Formula, Space group, Case, Theory, Remark, Result, observed
Ga5AlN6, Cm, "(100) biaxial strain, ε = +3%", PET-MAD-S 1.6 (machine-learned potential), -, volume 11.7 Å^3/atom, -
NbAlN2, P3m1, fixed WAlN2 cell, PBE, -, density of states within about 0.2 eV of the Fermi energy 0.548 states/eV per atom; average Fermi velocity 2.416 10⁵ m/s; isotropically averaged Drude plasma energy 3.033 eV; intraband plasma frequency ω_p (E ∥ ab) 3.060 eV; Drude ħω_p (c-axis component) 2.977 eV; direction-averaged resistivity scaling figure of merit (ρ_0λ) 14.69 10⁻¹⁶ Ω m², -
Zr5C2N3, C2/m, uniaxial [100] strain of +1.5%, SevenNet-0 (machine-learned potential), -, volume 12.8 Å^3/atom, -
AlInGa4As6, Cm, "+3.6% biaxial strain in the (001) plane, other dimensions held", PBEsol, -, avg. NN distance r_NN 2.503 angstrom; minimum first-shell coordination distance d_min of Al 2.478 angstrom; d_max from Al to its first coordination shell 2.555 angstrom, -
MoSeS, P-3m1, "(0001) biaxial strain, ε = +3.6%", PBE+D3(BJ), -, lattice strain Δd/d_0 of the (0001) planes -1.294 %, -
GeBi3SbTe7, P3m1, under 2 GPa, LDA (VWN), doubtful: the gap is so narrow that the bands may be inverted, harmonic average of the effective mass of holes over crystal directions 0.041 m₀, -
LaTaO4, P-4m2, under 4.5 GPa, PBE, -, volume 12.4 Å^3/atom, LaTaO4 (Cmc21) at ambient pressure: volume = 13.63 Å³/atom (diffraction)
ZrTaC2, P4/mmm, "(001) biaxial strain, ε = -1.6%", PET-MAD-S 1.6 (machine-learned potential), -, volume 11.7 Å^3/atom, -